| compound | space group | case | functional | remark | result | expt. |
|---|---|---|---|---|---|---|
| Ge3Si7 | R3m | -0.75% biaxial strain in the (0001) plane | DFT-PBEsol | without LO-TO splitting | highest optical phonon frequency at Γ 497 cm-1 | Ge3Si7 (alloy, Fd-3m): highest zone-centre phonon 499 cm⁻¹ (film, Raman) |
| rutile SnO₂ | P4₂/mnm, tetragonal | - | DFT (LDA) | - | calculated energy gap 1.14 eV | band gap 3.5 eV (rutile) |
| In₂AlP₂As | P3̄m1, trigonal | - | PET-MAD-S 1.6 (machine-learned potential) | - | formation energy per atom -0.18 eV/atom | - |
| In₂Hf₂O₇ | C2/m, monoclinic | - | DFT-HSE06 | - | calculated energy gap 4.27 eV | - |
| ZrTi2CuO | I4/mcm | on the lattice of ZrTi2PdO | DFT (LDA) | - | density of states within about 0.2 eV of the Fermi energy 0.928 states/eV per atom | - |
| ScIr2NiB | P4/mmm | - | SevenNet-0 (machine-learned potential) | - | compression modulus 184 GPa | - |
| ordered AlP₀.₂₅As₀.₂₅Sb₀.₅ | R3m, rhombohedral | under +2.4% shear between [11̄00] and [112̄0] | optB86b-vdW | - | elastic strain energy 1.704 meV/atom; shear stress 0.884 GPa | - |
| ordered Ge₀.₆Si₀.₄ | Imm2, orthorhombic | - | PET-OMAD-S (machine-learned potential) | - | formation energy per atom 0.01 eV/atom | - |
| Nb₅CN₄ | P6̄m2, hexagonal | - | SCAN | doubtful: it includes the strain energy of another functional's geometry | formation energy per atom -1.16 eV/atom | - |
| ordered Mg₀.₂₅Hg₀.₅Zn₀.₂₅Se₀.₂₅Te₀.₇₅ | Cm, monoclinic | - | HISS | - | directional harmonic mean hole mass ⟨1/mh*⟩⁻¹ 0.231 m_e; mixing energy relative to Mg₃ZnSeTe₃ and Hg₃ZnSeTe₃ in the Cm structure -1.784 meV/atom | - |
| BaMg | P4/mmm, tetragonal | - | DFT-HSE06 | - | calculated energy gap 0.00 eV | - |
| Ag4Si | I-42m | - | PET-OMat-S (machine-learned potential) | - | volume 18.5 Å³/atom | - |
| ordered Cd₀.₅Mg₀.₅S | P4/mmm, tetragonal | - | WC | - | minimum optical phonon frequency ω_min at the Γ point (imaginary modes negative) 72.89 cm-1 | - |
| AlB4N5 | R3m | - | WC | doubtful: it includes the strain energy of another functional's geometry | formation energy per atom -1.38 eV/atom | - |
| Au₃AlGa₂Se₆ | C2/m, monoclinic | - | DFT-PBEsol | - | average distance from Al to its 6 nearest neighbors 2.539 Å; average distance from Ga to its 6 nearest neighbors 2.575 Å | - |
| MoWReS₅Te | Cm, monoclinic | - | r²SCAN-L | doubtful: it includes the strain energy of another functional's geometry | formation energy per atom -0.64 eV/atom | - |
| BiPTe2S | P2/m | - | DFT (LDA) | doubtful: it includes the strain energy of another functional's geometry | formation energy per atom -0.06 eV/atom | - |
| Pd6Ag3AuSn2 | Cm | - | DFT-r2SCAN | - | density ρ 11.68 g/cm^3; average distance from each atom to its closest neighbor 2.764 Å; lattice parameter a 8.538 Å; lattice constant b 7.484 Å; c 6.568 Å; β (conventional cell) 108.9 degrees | - |
| V₃Fe | Pm3̄n, cubic | -2.25% (001) biaxial strain | PET-OMat-S (machine-learned potential) | without LO-TO splitting | highest optical phonon frequency at Γ 383 cm-1 | - |
| WRu2Ir | P4/mmm | - | DFT (LDA) | - | density of states within about 0.2 eV of the Fermi energy 0.705 states/eV per atom; mean Fermi speed 4.914 10⁵ m/s | - |
| CsTbS₂ | P6₃/mmc, hexagonal | - | DFT-r2SCAN | - | magnetic moment per atom 1.50 Bohr magnetons per atom | - |
| TaCuGe | P6₃/mmc, hexagonal | - | SOGGA | - | volume 14.3 Å³/atom | - |
| Sr₂ZnO₂Cl₂ | C2/m, monoclinic | - | HLE16 | - | mean high-frequency relative permittivity 2.754; directionally averaged long-wavelength refractive index 1.660 | - |
| PbZn4Se2Te3 | R3m | on the lattice of CdZn4Se2Te3 | DFT-r2SCAN | - | calculated energy gap 1.21 eV | - |
| MgYPdRh | F4̄3m, cubic | - | DFT-PBEsol | - | volume 17.7 Å³/atom | - |
| ordered In₀.₂Ga₀.₄Al₀.₄N | Imm2, orthorhombic | - | DFT-HSE06 | - | calculated min. direct gap 2.699 eV | - |
| ordered TaNbVAs₀.₅P₂.₅ | Cm, monoclinic | - | DFT-PBEsol | - | formation energy per atom -0.94 eV/atom | - |
| TiAl3N4 | Pm-3m | - | DFT-PBEsol | - | volume 8.7 Å³/atom | - |
| SnSe | P3m1 | -2.4% biaxial strain in the (0001) plane | rVV10 | doubtful: it relaxed to a cell whose proportions differ from the given one's by over 8% | volume 30.2 Å³/atom | unstrained SnSe (Fm-3m): volume 27.27 Å³/atom (diffraction) |
| CaPt₄Ag | F4̄3m, cubic | - | DFT-PBEsol | without LO-TO splitting | highest optical phonon frequency at Γ 251 cm-1 | - |
| AgAl₂O₃Br | Cm, monoclinic | - | DFT-PBEsol | - | minimum optical phonon frequency ω_min at the Γ point (imaginary modes negative) 32.89 cm-1 | - |
| ZrAuCu₄ | F4̄3m, cubic | -0.8% (111) biaxial strain | DFT-r2SCAN | - | minimum optical phonon frequency ω_min at the Γ point (imaginary modes negative) 106.7 cm-1 | - |